Simulation summary

At the r²SCAN level, Zn2Nb [#227] shows a cell volume per atom of 14.7 Å3/atom. When Zn2Nb (P63/mmc) is measured, the volume is 15.02 Å³/atom (diffraction). At the LDA level, zinc-blende AlP [F-43m] shows a cell volume per atom of 20.1 Å3/atom. At the LAK level, InGaP2 [P3m1] (+2.4% uniaxial strain along [0001]) shows a cell volume per atom of 24.2 Å3/atom. According to PBEsol, ordered Hg0.5Cd0.5S [#160] has a cell volume per atom of 25.2 Å3/atom. At the GFN1-xTB (tight binding) level, indium monophosphide (InP) (ε_[111] = -1.5%, uniaxial) shows a cell volume per atom of 26.5 Å3/atom. In the lab, unstrained InP (F-43m) shows a volume of 25.03 Å³/atom (diffraction). According to PBEsol, metallic silver (Ag) has a cell volume per atom of 16.6 Å3/atom. As measured, it has a volume of 16.87 Å³/atom (diffraction). At the PBEsol level, LiI [Fm-3m] shows a cell volume per atom of 25.7 Å3/atom. In the lab, it shows a volume of 27.00 Å³/atom (diffraction). At the LDA level, NaCl-type barium monotelluride (ε_[110] = +1.5%, uniaxial) shows a cell volume per atom of 40.8 Å3/atom. Experiment gives unstrained BaTe (Fm-3m) a volume of 42.62 Å³/atom (diffraction). At the PET-OMAD-S+D3(BJ) (machine-learned potential) level, ZnAl2Se4 [I-4] shows a cell volume per atom of 22.5 Å3/atom. In the lab, ZnAl2Se4 (I-4) shows a volume of 23.58 Å³/atom (diffraction). According to PBEsol, platinum (Pt) (5 GPa) has a cell volume per atom of 14.8 Å3/atom. Experimentally, Pt (Fm-3m) at ambient pressure has a volume of 15.09 Å³/atom (diffraction). According to Stillinger-Weber (force field), hexagonal cadmium monosulfide has a cell volume per atom of 24.8 Å3/atom. In experiments on CdS (P63mc), the volume is 25.12 Å³/atom (diffraction). According to PBEsol, B4 magnesium monosulfide has a cell volume per atom of 22.5 Å3/atom. In experiments on MgS (Fm-3m), the volume is 17.61 Å³/atom (diffraction). At the PET-OMat-S (machine-learned potential) level, ScYAl2N4 [R3m] shows a cell volume per atom of 10.8 Å3/atom. According to LDA, PbMgS2 [#123] has a cell volume per atom of 21.5 Å3/atom. At the r²SCAN level, Cu2SrAs2 [#139] shows a cell volume per atom of 19.0 Å3/atom. According to PET-OMAD-S (machine-learned potential), HfAu2Ga [Fm-3m] has a cell volume per atom of 17.5 Å3/atom. At the MACE-MPA-0 (machine-learned potential) level, CuZr [#129] shows a cell volume per atom of 17.6 Å3/atom. According to PET-OMat-S (machine-learned potential), NiLuC2 [#38] has a cell volume per atom of 11.5 Å3/atom. According to PET-OMAD-S (machine-learned potential), Pb3Al [#221] has a cell volume per atom of 27.6 Å3/atom. At the PET-MAD-S 1.6 (machine-learned potential) level, gallium(III) antimonide (GaSb) (6 GPa) shows a cell volume per atom of 26.3 Å3/atom. According to PBEsol+D3, Ca2ZnP2 [I4/mmm] has a cell volume per atom of 24.2 Å3/atom. According to PET-OMat-S+D3(BJ) (machine-learned potential), BaPb2P2 [P-3m1] has a cell volume per atom of 30.0 Å3/atom. According to PET-OMAD-S (machine-learned potential), CuAl4 [I4/mmm] has a cell volume per atom of 14.9 Å3/atom. According to LDA, SrFI [#129] has a cell volume per atom of 24.5 Å3/atom. At the PBEsol level, ZnCdSnTe3 [#156] shows a cell volume per atom of 34.9 Å3/atom. According to PBEsol, Al2PtRh [#123] has a cell volume per atom of 13.7 Å3/atom. According to PBE, TiWN [#160] has a cell volume per atom of 12.3 Å3/atom. At the r²SCAN level, Co2RuNb [#123] shows a cell volume per atom of 12.7 Å3/atom. At the PBE+D3(BJ) level, zinc-blende boron monoarsenide (-1.5% (001) biaxial strain) shows a cell volume per atom of 13.3 Å3/atom. Experiment gives unstrained BAs (F-43m) a volume of 13.63 Å³/atom (diffraction). At the PBEsol level, La2O2Se [P-3m1] (+0.75% uniaxial strain along [0001]) shows a cell volume per atom of 20.2 Å3/atom. Experiment gives unstrained La2O2Se (P-3m1) a volume of 20.44 Å³/atom (diffraction). At the PBEsol level, BaK [#221] shows a cell volume per atom of 65.1 Å3/atom. At the r²SCAN level, CsCl-type AgLa [#221] shows a cell volume per atom of 27.8 Å3/atom. In the lab, it shows a volume of 26.58 Å³/atom (diffraction).